1T-SnSSe
functional: PBE+D3(BJ)
atomic volume: 24 A^3/atom

trigonal NdAuPb in P-3m1
functional: SevenNet-0 (machine-learned potential)
atomic volume: 28 A^3/atom

orthorhombic Ga₄TeSeS₂ in Amm2
functional: PBEsol
atomic volume: 22 A^3/atom

Pb9TiO11 in P4, -1.5% biaxial strain in the (001) plane
functional: PET-OMat-S+D3(BJ) (machine-learned potential)
atomic volume: 19 A^3/atom

LiBiO2 in P4mm, +4.5% biaxial strain in the (100) plane
functional: MACE-MPA-0+D3(BJ) (machine-learned potential)
atomic volume: 15 A^3/atom
measured: unstrained LiBiO2 (Ibam): volume = 14.51 Å³/atom (diffraction)

monoclinic GaBAl₄N₆ in Cm
functional: PBEsol
atomic volume: 10 A^3/atom

monoclinic Hf₂VC₃ in C2/m, uniaxially strained by +1% along [010]
functional: PBE
atomic volume: 11 A^3/atom

rutile tin(IV) oxide in P4₂/mnm
functional: PBE
atomic volume: 13 A^3/atom
measured: volume = 11.92 Å³/atom (diffraction)

SrPbRu2O6 in I-42m
functional: MACE-MPA-0 (machine-learned potential)
atomic volume: 13 A^3/atom

tetragonal Li₂BiNbO₆ in P4/m, 8 GPa
functional: r2SCAN
atomic volume: 11 A^3/atom

TiGe in P-3m1
functional: r2SCAN
atomic volume: 20 A^3/atom

AlB3N4 in Pmm2
functional: rev-vdW-DF2
atomic volume: 10 A^3/atom

trigonal Sc₃BN₄ in P3m1
functional: PET-OMat-S (machine-learned potential)
atomic volume: 13 A^3/atom

cubic LiInIr₄O₈ in F-43m, (001) biaxial strain, ε = -2%
functional: PBE
atomic volume: 12 A^3/atom

Zn2PbSn in Pm, -2% biaxial strain in the (001) plane
functional: MACE-MPA-0 (machine-learned potential)
remark: doubtful
atomic volume: 23 A^3/atom

trigonal InGaP₂ in P3m1
functional: BLYP+D3
atomic volume: 24 A^3/atom

cubic perovskite lanthanum aluminium oxide
functional: optB86b-vdW
atomic volume: 11 A^3/atom
measured: volume = 11.11 Å³/atom (diffraction)

MAB phase Mo₂AlB₂
functional: PET-OMat-S (machine-learned potential)
atomic volume: 11 A^3/atom

monoclinic SnGeSiO₆ in P2
functional: PBE
atomic volume: 18 A^3/atom

Ta2Ti2CN3 in Pmm2
functional: PBE
atomic volume: 10 A^3/atom

orthorhombic CO₂ (carbon dioxide) in Pccn
functional: CHGNet 0.3.0 (machine-learned potential)
atomic volume: 8 A^3/atom
measured: CO2 (Pa-3): volume = 14.82 Å³/atom (150 K, diffraction)

L12 Ni₃Mn in Pm-3m
functional: AM05
atomic volume: 11 A^3/atom
measured: volume = 11.60 Å³/atom (diffraction)

rhombohedral Nb₂CN in R-3m, (0001) biaxial strain, ε = -2.25%
functional: PBEsol
atomic volume: 11 A^3/atom

monoclinic Ga₄P₃As in Cm, uniaxially strained by +1.5% along [010]
functional: PBE
atomic volume: 22 A^3/atom